YGa3 (Pm-3m), (221) surface / r²SCAN / work function 3.77 eV
Ni₂Sb₃ (P6₃/mmc, No. 194), (0001) facet, NM calculation / r²SCAN / work function 4.85 eV
Ca₃MnO₄ (C2/m, No. 12) / r2SCAN+U / net magnetic moment 0.00 μB per atom
MgRu₄Si₃ (Im3̄m, No. 229), (1 1 0) facet / r²SCAN / surface energy 2.00 J/m²
NdCo₄B (P6/mmm, No. 191) / r²SCAN / shear modulus 72 GPa / Young's modulus 187 GPa
BaMnAsF (P4/nmm, No. 129) / r²SCAN / formation energy -2.22 eV per atom
MgAl₂GeN₄ (Pmn2₁, No. 31), temperature: 300, mass of: Ge, mass: 28.1 / Boltzmann equation in r2SCAN, with Ge's mass set to 28.1 / mean lattice thermal conductivity at 300 K by the Boltzmann equation in r2SCAN, with one element's mass changed 118.96 W/(m K) / lattice thermal conductivity in its best direction at 300 K by the Boltzmann equation in r2SCAN, with one element's mass changed 124.00 W/(m K) / lattice thermal conductivity in its worst direction at 300 K by the Boltzmann equation in r2SCAN, with one element's mass changed 114.87 W/(m K) / ratio of the best direction's lattice thermal conductivity to the worst's at 300 K by the Boltzmann equation in r2SCAN, with one element's mass changed 1.08 / mean lattice thermal conductivity with one isotope of each element at 300 K by the Boltzmann equation in r2SCAN, with one element's mass changed 126.17 W/(m K) / mean width of the phonons, as a share of their frequency, at 300 K by the Boltzmann equation in r2SCAN, with one element's mass changed 0.27 %
Ti₅NbMn₄ (P4/mmm, No. 123) / r²SCAN (remark: the magnetic order is undecided) / largest atomic moment 2.20 μB / magnetisation 0.00 T / size of the spin polarisation at Fermi level 0.00 %
BeAl₂SiN₄ (Pc, No. 7) / r²SCAN / volume 9.3 Å³ per atom
CaMg₄Zn₂ (P4₂/mnm, No. 136) / r²SCAN / volume 22.3 Å³ per atom
KCdAs (P4/nmm, No. 129), (0 0 1) facet / r²SCAN / ionization potential 1.91 eV
spinel Sn₃N₄ (Fd3̄m, No. 227), gap: HSE06, wavelength: 193, period: 100, width: 30, height: 200 / Meep, on r2SCAN+rVV10 with the gap of HSE06 / wire-grid extinction ratio at 193 nm 42.7 dB / wire-grid transmittance at 193 nm 8 %
K2NiF4-type Ba₂PbO₄ / HSE06 / theoretical least direct gap 3.28 eV / density 7.37 g/cm³ / energy above competing phases -25 meV/atom [measured: density = 7.34 g/cm³ (tetragonal)]
YSe₂ (Immm, No. 71) / HSE06 / theoretical least direct gap 1.58 eV / theoretical band gap with spin-orbit coupling 1.00 eV
LaNiP (P63/mmc) / r2SCAN, Reuss's bound at 300 K / Reuss bulk modulus at 300 K by r2SCAN 107.2 GPa
Si₂Se (Ama2, No. 40), temperature: 300, grain: 20 / Boltzmann equation in r2SCAN / mean lattice thermal conductivity at 300 K by the Boltzmann equation in r2SCAN 14.43 W/(m K) / lattice thermal conductivity in its worst direction at 300 K by the Boltzmann equation in r2SCAN 13.20 W/(m K) / ratio of the best direction's lattice thermal conductivity to the worst's at 300 K by the Boltzmann equation in r2SCAN 1.19 / mean width of the phonons, as a share of their frequency, at 300 K by the Boltzmann equation in r2SCAN 0.78 % / share of the lattice thermal conductivity that is tunnelling between modes at 300 K by the Boltzmann equation in r2SCAN 0.52 % / mean lattice thermal conductivity in r2SCAN at 300 K in grains of 20 nm 4.72 W/(m K)
Mg2NF (I41/amd) / optB86b-vdW / volume 11.1 Å³ per atom [measured: volume = 11.00 Å³/atom (diffraction)]
CoAl4 (Cmmm) / r²SCAN / density 3.71 g/cm³ / energy above competing phases 72 meV/atom / cohesive energy 4.05 eV/atom / states at Fermi level 0.20 per eV per atom
K₆PbSe₄ (P6₃mc, No. 186) / at 0 K, r2SCAN+rVV10 / largest clamped Pockels coefficient r 1.94 pm/V / clamped n³r in the best direction 15.4 pm/V / largest clamped n³r over the permittivity along the field 1.86 pm/V
MnN (F-43m) / r²SCAN / bulk modulus 157 GPa [measured: MnN (I4/mmm): bulk modulus = 173 GPa (powder, X-ray diffraction in a diamond anvil cell)]
Rh2Se3 (Pbcn) / r2SCAN+rVV10 / volume 18.1 Å³ per atom
Ag₃ZnIn (P2₁/m, No. 11) / r²SCAN / theoretical band gap 0.00 eV
NbW₂Mo₈ (C2/m, No. 12), (5 1 1̄) facet / r²SCAN / surface energy 3.09 J/m²
Cd₂BeO₃ (Cmc2₁, No. 36) / HSE06 / theoretical least direct gap 2.41 eV / theoretical band gap with spin-orbit coupling 2.19 eV / density 6.47 g/cm³ / energy above competing phases 60 meV/atom
Rb₂CdSnO₄ (I4̄, No. 82) / r²SCAN / density 4.97 g/cm³ / energy above competing phases 47 meV/atom
Gd2AsO5 (P-1) / r²SCAN / shear modulus 41 GPa / Young's modulus 104 GPa
Mg₄VO₅ (I4/m, No. 87) / HSE06, on the structure from r2SCAN+U / electronic permittivity 3.34
Co₂CuGe₂ (Pmma, No. 51), (0 1 1) facet / r²SCAN / work function 4.76 eV
Sc₂Mg₂Ag (I4/mmm, No. 139) / r²SCAN / London penetration depth without defects in r2SCAN, with any correction for spin-orbit coupling 57 nm / coherence length without defects in r2SCAN, with any correction for spin-orbit coupling 3912 nm / product of λ and the phonons' mean square energy in r2SCAN, with any correction for spin-orbit coupling 90 meV² / logarithmic mean energy of the phonons that couple in r2SCAN, with any correction for spin-orbit coupling 9.2 meV
YHfNi (P4/nmm, No. 129) / r2SCAN+rVV10 / width of the hyperbolic range of photon energy 0.00 eV / chroma C* 3 / lightness L* 74 / redness a* 3 / yellowness b* 0.0 / least plasma energy over polarisations 3.02 eV
BaGaBi₂ (C2/c, No. 15) / r²SCAN / net magnetic moment 0.00 μB per atom
Rb₄V₂O₇ (C2/m, No. 12), gap: own, wavelength: 589, thickness: 300 / r2SCAN+U / theoretical height of the onset of absorption above the band gap 0.04 eV / theoretical Kane energy of the transition across the least direct gap 0.45 eV / refractive index at 589 nm 1.89 / birefringence at 589 nm 0.120